Calculated properties

We ran vdW-DF-cx on diamond cubic Si and found that its elastic tensor component C33 is 155 GPa, its elastic tensor component C44 is 74.5 GPa and its elastic tensor component C66 is 74.5 GPa. Measurements on it find a C33 of 165.7 GPa (single crystal, literature standard; sample axes, axes 1 and 2 not cube axes) and a C44 of 79.59 GPa (diamond cubic, single crystal).

When NaCl-type YSb is calculated with revPBE+D3, the elastic tensor component C33 is 175 GPa, the elastic tensor component C44 is 22.8 GPa and the elastic tensor component C66 is 22.8 GPa.

When spinel FeCr2O4 is calculated with revPBE, the elastic tensor component C33 is 234 GPa, the elastic tensor component C44 is 83.1 GPa and the elastic tensor component C66 is 83.1 GPa. Measurements on it find a C44 of 116.7 GPa (chromite, single crystal, 298 K).

When chalcopyrite CuGaTe2 in I-42d is calculated with BEEF-vdW, the elastic tensor component C33 is 61.4 GPa, the elastic tensor component C44 is 30.1 GPa and the elastic tensor component C66 is 30.4 GPa.

We ran PBE+D3 on cubic Lu2O3 in Ia-3 and found that its elastic tensor component C33 is 233 GPa, its elastic tensor component C44 is 77.7 GPa and its elastic tensor component C66 is 77.7 GPa.

When skutterudite CoAs3 in Im-3 is calculated with HSE06, the elastic tensor component C33 is 278 GPa, the elastic tensor component C44 is 92.9 GPa and the elastic tensor component C66 is 92.9 GPa.

When filled skutterudite PrFe4P12 is calculated with LAK, the elastic tensor component C33 is 316 GPa, the elastic tensor component C44 is 124 GPa and the elastic tensor component C66 is 124 GPa.

We ran OFR2 on CsCl-type TlBr and found that its elastic tensor component C33 is 44.8 GPa, its elastic tensor component C44 is 10.0 GPa and its elastic tensor component C66 is 10.0 GPa. When it is measured, the C44 is 7.56 GPa (cubic, single crystal, 293 K).

When fluorite-type AuGa2 is calculated with PBE+D3, the elastic tensor component C33 is 94.3 GPa, the elastic tensor component C44 is 23.2 GPa and the elastic tensor component C66 is 23.2 GPa.

When tetragonal CaWO4 in I41/a is calculated with HSE06+D3, the elastic tensor component C33 is 137 GPa, the elastic tensor component C44 is 34.1 GPa and the elastic tensor component C66 is 41.6 GPa. As measured, CaWO4 (I41/a) has a C33 of 135.6 GPa (4.2 K, ultrasound velocities), a C44 of 33.5 GPa (tetragonal, single crystal, 298 K) and a C66 of 47.7 GPa (4.2 K, ultrasound velocities).

When phenacite (Be2SiO4) is calculated with r²SCAN, the elastic tensor component C33 is 397 GPa, the elastic tensor component C44 is 91.0 GPa and the elastic tensor component C66 is 95.9 GPa. When it is measured, the C33 is 391 GPa and the C44 is 91.4 GPa.

We ran revPBE+D3 on L12 LiAl3 and found that its elastic tensor component C33 is 155 GPa, its elastic tensor component C44 is 51.8 GPa and its elastic tensor component C66 is 51.8 GPa.

We ran r2SCAN+D4 on cubic Hf3N4 in I-43d and found that its elastic tensor component C33 is 416 GPa, its elastic tensor component C44 is 110 GPa and its elastic tensor component C66 is 110 GPa.

We ran r2SCAN0 on hexagonal NaAl11O17 in P63/mmc and found that its elastic tensor component C33 is 291 GPa, its elastic tensor component C44 is 42.5 GPa and its elastic tensor component C66 is 113 GPa. Experiment gives NaAl11O17 (P63/mmc) a C33 of 230 GPa (beta alumina, single crystal, optical interferometry), a C44 of 45 GPa (beta alumina, single crystal, optical interferometry) and a C66 of 108 GPa (beta alumina, single crystal, optical interferometry).

When rhombohedral Bi2Te3 is calculated with r2SCAN+D4, the elastic tensor component C33 is 27.7 GPa, the elastic tensor component C44 is 16.3 GPa and the elastic tensor component C66 is 24.7 GPa. In experiments on it, the C33 is 52 GPa (Brillouin scattering near the c axis), the C44 is 25 GPa (Brillouin scattering near the c axis) and the C66 is 23.35 GPa (single crystal, 300 K, sound velocity).

When triclinic CuWO4 is calculated with revTPSS, the elastic tensor component C33 is 182 GPa, the elastic tensor component C44 is 71.1 GPa and the elastic tensor component C66 is 71.7 GPa.

When beta-FeB in Pnma is calculated with RPBE, the elastic tensor component C33 is 472 GPa, the elastic tensor component C44 is 198 GPa and the elastic tensor component C66 is 184 GPa.

When cubic AlSb in F-43m is calculated with r²SCAN, the elastic tensor component C33 is 86.2 GPa, the elastic tensor component C44 is 41.3 GPa and the elastic tensor component C66 is 41.3 GPa. Experiment gives AlSb (F-43m) a C44 of 41.5 GPa (single crystal, 298 K, adiabatic).

We ran LAK on orthorhombic Ni2Si in Pnma and found that its elastic tensor component C33 is 329 GPa, its elastic tensor component C44 is 61.9 GPa and its elastic tensor component C66 is 91.0 GPa.

We ran rev-vdW-DF2 on rocksalt EuS and found that its elastic tensor component C33 is 155 GPa, its elastic tensor component C44 is 28.7 GPa and its elastic tensor component C66 is 28.7 GPa. In experiments on it, the C44 is 27.3 GPa (cubic, 77 K).

We ran AM05 on ulexite (NaCaB5O6(OH)6·5H2O) and found that its elastic tensor component C33 is 66.4 GPa, its elastic tensor component C44 is 19.7 GPa and its elastic tensor component C66 is 17.8 GPa.

We ran vdW-DF-cx on orthorhombic OsB2 in Pmmn and found that its elastic tensor component C33 is 776 GPa, its elastic tensor component C44 is 196 GPa and its elastic tensor component C66 is 192 GPa.

We ran revPBE+D3 on CsCl-type CsBr in Pm-3m and found that its elastic tensor component C33 is 26.2 GPa, its elastic tensor component C44 is 6.0 GPa and its elastic tensor component C66 is 6.0 GPa. Measurements on it find a C44 of 7.5 GPa (single crystal, 293 K, ultrasonic).

We ran rVV10 on hedenbergite (CaFeSi2O6) and found that its elastic tensor component C33 is 239 GPa, its elastic tensor component C44 is 52.4 GPa and its elastic tensor component C66 is 65.2 GPa.